Computed values

Q: What does r2SCAN+rVV10 give for monoclinic Ga2O3Sn (space group #11)?
A: The enthalpy of formation is -1.49 eV atom⁻¹.

Q: What does AFQMC on cohesion (against r2SCAN+rVV10) give for hexagonal tungsten dioxide (space group #194)?
A: The cohesive energy correction ΔE_coh from AFQMC is -0.07 eV atom⁻¹.

Q: What does r2SCAN+U give for CoV2O4 (space group I41/amd)?
A: The highest magnetic moment on any atom is 2.47 Bohr magnetons, the magnetisation μ0M is 0.16 T and the energy change from FM to the most stable non-FM ordering is -55 meV per magnetic atom.
As measured, CoV2O4 (spinel, Fd-3m) has a saturation moment per atom of 0.171 μB (4 K). As measured, CoV2O4 (spinel, ferrimagnetic, Fd-3m) has an ordered moment of 3.05 μB (for Co, 5 K, neutron diffraction).

Q: What does r2SCAN give for hexagonal C4SbZr5 (space group #194)?
A: The calculated E_gap is 0.00 eV.

Task: estimate the r2SCAN result for hexagonal GaO3Tl (space group #194).
Answer: volume per atom 12.3 Å³ per atom

Q: What does r2SCAN+U give for Rb7Cu6O13 (space group Cmcm)?
A: The bulk modulus B0 is 27 GPa.

Task: estimate the r2SCAN result for Heusler Co2SnTi(111).
Answer: work function 3.41 eV

Q: What does r2SCAN give for cubic CrY (space group #221)?
A: The net magnetization is 0.00 μB per atom.

Q: What does r2SCAN+rVV10 give for triclinic Cu2NiS6W (space group #1)?
A: The calculated min. direct gap is 0.25 eV.

Task: estimate the r2SCAN+U result for Cr3O5 (space group C2/c).
Answer: volume per atom 9.9 Å³ per atom

Q: What does r2SCAN give for orthorhombic AgBi2RbSn (space group #62)?
A: The enthalpy of formation is -0.13 eV atom⁻¹.

Task: estimate the r2SCAN+U result for monoclinic O12Ti7Y (space group #15).
Answer: bulk modulus B0 183 GPa

Q: What does r2SCAN give for YNbF6 (space group Pm)?
A: The ρ is 4.14 g/cm³ and the cohesive energy is 5.69 eV atom⁻¹.

Q: What does r2SCAN give for hexagonal C2CrSc (space group #194)?
A: The bulk modulus B0 is 190 GPa.

Q: What does r2SCAN give for cubic Cd4I3P2 (space group #205)?
A: The ρ is 5.52 g/cm³, the E_compound − E_competing phases is 9 meV/atom and the cohesive energy is 2.11 eV atom⁻¹.

Q: What does PET-MAD, harmonic, on a structure that the potential relaxed and DFT didn't give for HfO(C2O4) (space group C2/c)?
A: The lowest Γ-point optical phonon frequency from a machine-learned potential (negative if imaginary) is 53 cm⁻¹, the maximum phonon frequency at Γ from a machine-learned interatomic potential (no NAC) is 1655 cm⁻¹, the lowest phonon frequency at cell-doubling wavevectors from a machine-learning potential (negative if imaginary) is 13 cm⁻¹, the largest imaginary phonon frequency from a machine-learning potential (given as negative, 0 if none) is 0 cm⁻¹, the highest phonon frequency from a machine-learned interatomic potential is 1738 cm⁻¹ and the mean phonon frequency ⟨ω⟩ (MLIP) is 570 cm⁻¹.